We ran HSE06@PBE on an isolated sheet of WSSe (#160) (2 ML) and found that its calculated electronic band gap is 1.47 eV. As measured, WSSe (R3m) has an optical gap of 1.77 eV (film, 1 layer, 295 K, micro-photoluminescence peak).
We ran PBE0 on Cu2CdSiSe4 (#82) and found that its calculated largest Eg near the Fermi energy is 2.270 eV and its calculated energy gap between occupied and unoccupied states is 2.270 eV.
We ran HSE06 on Al3P2As(11-20) (#156) (5.9 Å thick) and found that its calculated direct band gap is 1.084 eV.
We ran MACE-MPA-0 (machine-learned potential) on PdNiGeSi (#31) (remark: without LO-TO splitting) and found that its highest-frequency Γ mode without LO–TO splitting is 371 cm^-1.
We ran PBE on Nb2Mo2Se5S (#6) and found that its formation energy is -0.70 eV atom⁻¹.
When YbH2 (Pnma) is calculated with MACE-MPA-0+D3(BJ) (machine-learned potential), the mean atomic volume is 10.8 Å³/atom. As measured, it has a volume of 11.78 Å³/atom (diffraction).
When substitutional indium on the silicon site (In_{Si}) in fluorite-type nickel disilicide (sublattice concentration 1/16) is calculated with PBEsol, the near-Fermi-level density of states (DOS, window half-width ≈ 0.4 eV) is 0.289 states/eV per atom.
When SnGeSSe (#6) is calculated with rVV10, the avg. interlayer spacing is 5.677 Å.
We ran AM05 on L10 FeNi(110) (3.5 Å thick) and found that its work function is 4.39 eV.
When PdNi2(10-10) (#164) (4.6 Å thick) is calculated with MACE-MPA-0 (machine-learned potential), the surface energy γ is 1.77 J/m^2.
When a (100) slab of HZO (HfZrO4) (#12) (17.7 Å thick) is calculated with PBEsol (remark: doubtful: the cells may differ in a second way, such as a distortion that only some of them made, so their differences needn't come from the stated change), the conduction band minimum below the vacuum level is 3.18 eV.
We ran MACE-MPA-0 (machine-learned potential) on silver gallium oxide (AgGaO2) (#122) and found that its modulus of rigidity (Hill average) is 13.17 GPa, its VRH-averaged elastic modulus E is 37.67 GPa, its single-crystal elastic constant C11 is 110.9 GPa, its single-crystal elastic constant C12 is 102.5 GPa, its single-crystal elastic constant C13 is 77.54 GPa and its single-crystal elastic constant C33 is 95.59 GPa.
We ran HSE06@PBE on the (11-20) surface of Cd3ZnSe4 (P3m1) (4.2 Å film) and found that its conduction band minimum below the vacuum level is 3.42 eV.
When a neutral Fe vacancy in FePd (R-3m) (32-atom cell, Fe-rich) is calculated with PBEsol, the E_form is 1.50 eV.
When a neutral copper interstitial (Cu_{i}) in ScAlN2 (#156) (supercell size: 36 atoms, reference: pure elements) is calculated with PW91 (remark: doubtful: it includes the strain energy of another functional's geometry), the E_form is 4.26 eV.
We ran PBEsol on substitutional fluorine on the oxygen site (F_{O}) in titanium orthosilicate (TiSiO4) (#216) (25% F substitution) and found that its unit cell dimension a is 8.109 Å, its average bond length at the dopant site (2 nearest neighbors) is 1.867 Å and its per-atom volume change ΔV/V0 is 7.674 %.